{"compound": "TaRh2Cu", "space_group": "P4/mmm", "method": "DFT (r2SCAN)", "resistivity from phonons at 300 K (in the basal plane) [μΩ cm]": 9.101, "resistivity from phonons at 300 K (along c) [μΩ cm]": 9.433, "electron-phonon coupling constant λ": 0.097, "electrons' mean free path at 300 K [nm]": 36.88}
{"compound": "SbTeY2", "space_group": "#166", "method": "DFT (r2SCAN)", "resistivity from phonons at 300 K (in the basal plane) [μΩ cm]": 21.59, "resistivity from phonons at 300 K (along c) [μΩ cm]": 24.14, "electron-phonon coupling constant λ": 0.298, "electrons' mean free path at 300 K [nm]": 8.738}
{"compound": "MgNiP", "space_group": "#129", "method": "DFT (r2SCAN)", "resistivity from phonons at 300 K (in the basal plane) [μΩ cm]": 24.52, "resistivity from phonons at 300 K (along c) [μΩ cm]": 32.43, "electron-phonon coupling constant λ": 0.372, "electrons' mean free path at 300 K [nm]": 5.604}
{"compound": "Cd2MgSrZn2", "space_group": "#164", "method": "DFT (r2SCAN)", "resistivity from phonons at 300 K (in the basal plane) [μΩ cm]": 10.33, "resistivity from phonons at 300 K (along c) [μΩ cm]": 74.28, "electron-phonon coupling constant λ": 0.457, "electrons' mean free path at 300 K [nm]": 9.934}
{"compound": "C5MoW4", "space_group": "#187", "method": "DFT (r2SCAN)", "resistivity from phonons at 300 K (in the basal plane) [μΩ cm]": 11.40, "resistivity from phonons at 300 K (along c) [μΩ cm]": 14.81, "electron-phonon coupling constant λ": 0.163, "electrons' mean free path at 300 K [nm]": 23.41}
{"compound": "Al3Ca3Ga2Zn", "space_group": "#189", "system": "on the lattice of Ca3ZnAl3Sn2", "method": "DFT (PBEsol)", "resistivity from phonons at 300 K (in the basal plane) [μΩ cm]": 53.60, "resistivity from phonons at 300 K (along c) [μΩ cm]": 30.70, "electron-phonon coupling constant λ": 0.433, "electrons' mean free path at 300 K [nm]": 5.084}
{"compound": "CuInSn", "space_group": "#129", "method": "DFT (r2SCAN)", "resistivity from phonons at 300 K (in the basal plane) [μΩ cm]": 9.742, "resistivity from phonons at 300 K (along c) [μΩ cm]": 11.07, "electron-phonon coupling constant λ": 0.472, "electrons' mean free path at 300 K [nm]": 11.47}
{"compound": "LaPd2Ga3", "space_group": "P6/mmm", "method": "DFT (PBEsol)", "resistivity from phonons at 300 K (in the basal plane) [μΩ cm]": 18.74, "resistivity from phonons at 300 K (along c) [μΩ cm]": 18.43, "electron-phonon coupling constant λ": 0.510, "electrons' mean free path at 300 K [nm]": 7.584}
{"compound": "CaScSeTe", "space_group": "#160", "system": "on the lattice of CaYTeSe", "method": "DFT (r2SCAN)", "resistivity from phonons at 300 K (in the basal plane) [μΩ cm]": 54.12, "resistivity from phonons at 300 K (along c) [μΩ cm]": 91.45, "electron-phonon coupling constant λ": 0.469, "electrons' mean free path at 300 K [nm]": 3.507}
{"compound": "Zr2SiSb3", "space_group": "P-4m2", "method": "DFT (r2SCAN)", "resistivity from phonons at 300 K (in the basal plane) [μΩ cm]": 20.43, "resistivity from phonons at 300 K (along c) [μΩ cm]": 118.7, "electron-phonon coupling constant λ": 0.290, "electrons' mean free path at 300 K [nm]": 10.40}
{"compound": "WMoPt2", "space_group": "I4/mmm", "method": "DFT (r2SCAN)", "resistivity from phonons at 300 K (in the basal plane) [μΩ cm]": 32.74, "resistivity from phonons at 300 K (along c) [μΩ cm]": 24.16, "electron-phonon coupling constant λ": 0.642, "electrons' mean free path at 300 K [nm]": 4.545}
{"compound": "TiW2", "space_group": "P-3m1", "method": "DFT (r2SCAN)", "resistivity from phonons at 300 K (in the basal plane) [μΩ cm]": 15.35, "resistivity from phonons at 300 K (along c) [μΩ cm]": 16.33, "electron-phonon coupling constant λ": 0.455, "electrons' mean free path at 300 K [nm]": 5.346}
{"compound": "GeLuTi", "space_group": "#129", "method": "DFT (PBEsol)", "resistivity from phonons at 300 K (in the basal plane) [μΩ cm]": 36.52, "resistivity from phonons at 300 K (along c) [μΩ cm]": 116.3, "electron-phonon coupling constant λ": 0.297, "electrons' mean free path at 300 K [nm]": 4.176}
{"compound": "C2TaTi", "space_group": "#99", "method": "DFT (r2SCAN)", "resistivity from phonons at 300 K (in the basal plane) [μΩ cm]": 18.87, "resistivity from phonons at 300 K (along c) [μΩ cm]": 17.26, "electron-phonon coupling constant λ": 0.561, "electrons' mean free path at 300 K [nm]": 5.691}
{"compound": "HfTi2B6", "space_group": "P6/mmm", "method": "DFT (r2SCAN)", "resistivity from phonons at 300 K (in the basal plane) [μΩ cm]": 5.984, "resistivity from phonons at 300 K (along c) [μΩ cm]": 7.465, "electron-phonon coupling constant λ": 0.118, "electrons' mean free path at 300 K [nm]": 37.76}
{"compound": "Ca4AuGa", "space_group": "P4/mmm", "system": "on the lattice of Sr4AuGa", "method": "DFT (r2SCAN)", "resistivity from phonons at 300 K (in the basal plane) [μΩ cm]": 33.23, "resistivity from phonons at 300 K (along c) [μΩ cm]": 37.35, "electron-phonon coupling constant λ": 0.342, "electrons' mean free path at 300 K [nm]": 7.794}
{"compound": "TiP-type ZrAs", "space_group": "P63/mmc", "system": "at 10 GPa", "method": "DFT (r2SCAN)", "resistivity from phonons at 300 K (in the basal plane) [μΩ cm]": 24.73, "resistivity from phonons at 300 K (along c) [μΩ cm]": 38.24, "electron-phonon coupling constant λ": 0.214, "electrons' mean free path at 300 K [nm]": 10.00, "experimental value": "ZrAs (P63/mmc) at ambient pressure: resistivity 393 μΩ cm (powder, 300 K, four-lead)"}
{"compound": "GeSnSr2Zn2", "space_group": "#187", "system": "on the lattice of Ba2Zn2GeSn", "method": "DFT (PBEsol)", "resistivity from phonons at 300 K (in the basal plane) [μΩ cm]": 65.23, "resistivity from phonons at 300 K (along c) [μΩ cm]": 221.7, "electron-phonon coupling constant λ": 0.308, "electrons' mean free path at 300 K [nm]": 5.907}
{"compound": "Cu2Ni3W", "space_group": "#123", "system": "on the lattice of WNi3Zn2", "method": "DFT (r2SCAN)", "resistivity from phonons at 300 K (in the basal plane) [μΩ cm]": 15.22, "resistivity from phonons at 300 K (along c) [μΩ cm]": 15.56, "electron-phonon coupling constant λ": 0.309, "electrons' mean free path at 300 K [nm]": 7.217}
{"compound": "C2Si2Ti3V", "space_group": "#156", "system": "on the lattice of Ti3VC2Ge2", "method": "DFT (PBEsol)", "resistivity from phonons at 300 K (in the basal plane) [μΩ cm]": 28.74, "resistivity from phonons at 300 K (along c) [μΩ cm]": 42.20, "electrons' mean free path at 300 K [nm]": 4.683}
{"compound": "LiMg5", "space_group": "#189", "method": "DFT (r2SCAN)", "resistivity from phonons at 300 K (in the basal plane) [μΩ cm]": 6.661, "resistivity from phonons at 300 K (along c) [μΩ cm]": 5.506, "electron-phonon coupling constant λ": 0.227, "electrons' mean free path at 300 K [nm]": 23.31}
{"compound": "CuRh2", "space_group": "#139", "method": "DFT (PBEsol)", "resistivity from phonons at 300 K (in the basal plane) [μΩ cm]": 12.79, "resistivity from phonons at 300 K (along c) [μΩ cm]": 12.60, "electron-phonon coupling constant λ": 0.429, "electrons' mean free path at 300 K [nm]": 4.836}
{"compound": "Ga2LaNi4Y", "space_group": "#187", "method": "DFT (r2SCAN)", "resistivity from phonons at 300 K (in the basal plane) [μΩ cm]": 17.76, "resistivity from phonons at 300 K (along c) [μΩ cm]": 39.19, "electron-phonon coupling constant λ": 0.412, "electrons' mean free path at 300 K [nm]": 5.478}
{"compound": "AlBaMgPt2", "space_group": "#119", "method": "DFT (r2SCAN)", "resistivity from phonons at 300 K (in the basal plane) [μΩ cm]": 15.30, "resistivity from phonons at 300 K (along c) [μΩ cm]": 19.26, "electron-phonon coupling constant λ": 0.324, "electrons' mean free path at 300 K [nm]": 9.722}